{"compound": "1T-NbS2", "space_group": "P-3m1", "method": "GFN1-xTB (tight binding)", "volume [Å³ per atom]": 15.3}
{"compound": "K2NiH4", "space_group": "I4/mmm", "system": "+2.25% shear strain between [001] and [100]", "method": "PBEsol+DMFT", "largest lasting moment of a d shell in the paramagnet [μB]": 0.000, "largest instantaneous moment of a d shell [μB]": 0.864}
{"compound": "Ba2FeO5", "space_group": "I4mm", "system": "spins up-up-down", "method": "DFT-PBEsol", "remark": "doubtful: the average over energy may be far from the value at the Fermi level itself, and can even change the other way", "density of states within about 0.4 eV of the Fermi level [states/eV per atom]": 0.451}
{"compound": "Hf8FeCoZn2", "space_group": "I4/mmm", "method": "DFT (LDA)", "density of states within about 0.4 eV of the Fermi level [states/eV per atom]": 0.789, "spin polarisation near the Fermi level [%]": -3.82, "largest spin moment on one atom [μB]": 0.566}
{"compound": "CoGe2", "space_group": "C2/m", "system": "+3% biaxial strain in the (001) plane, other dimensions held", "method": "DFT (LDA)", "density of states within about 0.2 eV of the Fermi level [states/eV per atom]": 0.582}
{"compound": "Ca2SnTe3", "space_group": "P-3m1", "method": "GW (G₀W₀@r2SCAN)", "theoretical smallest direct gap [eV]": 2.025}
{"compound": "Ge2S3Te", "space_group": "P3m1", "method": "rev-vdW-DF2", "volume [Å³ per atom]": 21.8}
{"compound": "Cd2GeO4", "space_group": "I4/mmm", "system": "on the lattice of Pb2GeO4", "method": "DFT-PBEsol", "density of states within about 0.2 eV of the Fermi level [states/eV per atom]": 0.094}
{"compound": "Mg2Pt9Ir", "space_group": "P4/mmm", "method": "DFT-r2SCAN", "density [g/cm³]": 18.26, "mean distance to the nearest neighbour [Å]": 2.766, "lattice constant a [Å]": 3.917, "lattice constant c [Å]": 11.84, "mean distance from the Ir site to its 12 nearest neighbours [Å]": 2.773}
{"compound": "CCl3F3Si", "space_group": "C2/m", "system": "pressure: 6 GPa", "method": "HSE12", "theoretical band gap [eV]": 8.05}
{"compound": "Ba2HgSbBi", "space_group": "Cmc21", "system": "biaxially strained by +1.5% in the (001) plane", "method": "HSE12", "theoretical band gap [eV]": 0.38}
{"compound": "SrCrF6", "space_group": "R-3m", "method": "DFT-r2SCAN", "remark": "doubtful: the run may have ended in a false, metastable or unconverged electronic or spin state", "density of states within about 0.2 eV of the Fermi level [states/eV per atom]": 0.596, "spin polarisation near the Fermi level [%]": 100}
{"compound": "NbPtIn", "space_group": "P-62m", "method": "optPBE-vdW", "remark": "doubtful: it includes the strain energy of another functional's geometry", "formation energy [eV per atom]": -0.25}
{"compound": "C20H16Cl4Cu4P4", "space_group": "P-1", "method": "rVV10", "remark": "doubtful", "mean electron effective mass [electron masses]": 3.28}
{"compound": "Cd4ZnSeTe4", "space_group": "Cm", "method": "DFT-PBEsol", "bulk modulus [GPa]": 45}
{"compound": "AgFeSnSe4", "space_group": "Imma", "method": "DFT-HSE06", "largest spin moment on one atom [μB]": 1.522}
{"compound": "beta-ZrNBr", "method": "DFT (LDA)", "bulk modulus [GPa]": 59}
{"compound": "Cu2Ga2S5", "space_group": "P63/mmc", "method": "r2SCAN+rVV10", "density of states within about 0.4 eV of the Fermi level [states/eV per atom]": 0.461}
{"compound": "Fe5Pd6Ge", "space_group": "Immm", "method": "SOGGA11", "remark": "doubtful: it includes the strain energy of another functional's geometry", "formation energy [eV per atom]": -0.17}
{"compound": "TiMo3", "space_group": "R-3m", "system": "+1.5% biaxial strain in the (11-20) plane", "method": "SevenNet-0 (machine-learned potential)", "energy relative to the unstrained cell [meV/atom]": 3.389, "mean in-plane stress, positive in tension [GPa]": 2.321}
{"compound": "In3Al2P2As3", "space_group": "Imm2", "method": "EV93", "theoretical smallest direct gap [eV]": 1.245}
{"compound": "9R-BaSiO3", "system": "+1.5% equibiaxial strain in (0001), other strain components zero", "method": "DFT-HSE06", "theoretical band gap [eV]": 4.97}
{"compound": "Cs2RuF6", "space_group": "P-3m1", "method": "DFT (LDA)", "largest spin moment on one atom [μB]": 1.501}
{"compound": "HgZn3STe3", "space_group": "R3m", "method": "DFT-HSE06", "volume [Å³ per atom]": 28.1}
{"compound": "Rb2CuMnCl6", "space_group": "P-3m1", "method": "TM", "net magnetic moment [μB per atom]": 0.49}
{"compound": "ZrCo7", "space_group": "P-6m2", "method": "DFT-PBEsol", "lowest optical phonon at the zone centre (negative if imaginary) [cm⁻¹]": 99.57}
{"compound": "AgCdHgBSe4", "space_group": "I-4", "method": "GW (G₀W₀@r2SCAN)", "theoretical smallest direct gap [eV]": 0.834}
{"compound": "Rb3RhH6", "space_group": "Fm-3m", "method": "DFT-HSE06", "theoretical band gap [eV]": 4.56}
{"compound": "wurtzite InAs", "system": "biaxially strained by +0.8% in the (10-10) plane", "lab value": "unstrained InAs (F-43m): volume 27.79 Å³/atom (diffraction)", "method": "DFT-HSE06", "volume [Å³ per atom]": 28.7}
{"compound": "RhNi3Cu4", "space_group": "I4/mmm", "method": "PBEsol+SOC", "density of states within about 0.2 eV of the Fermi level [states/eV per atom]": 1.413, "largest spin moment on one atom [μB]": 0.427, "largest orbital moment on one atom, in size [μB]": 0.046}
{"compound": "VNO2F6", "space_group": "C2/m", "method": "HSE06+D3(BJ)", "theoretical band gap [eV]": 5.05}
{"compound": "YTi2N3", "space_group": "I4/mmm", "method": "DFT (LDA)", "remark": "doubtful: the average over energy may be far from the value at the Fermi level itself, and can even change the other way", "density of states within about 0.2 eV of the Fermi level [states/eV per atom]": 0.421}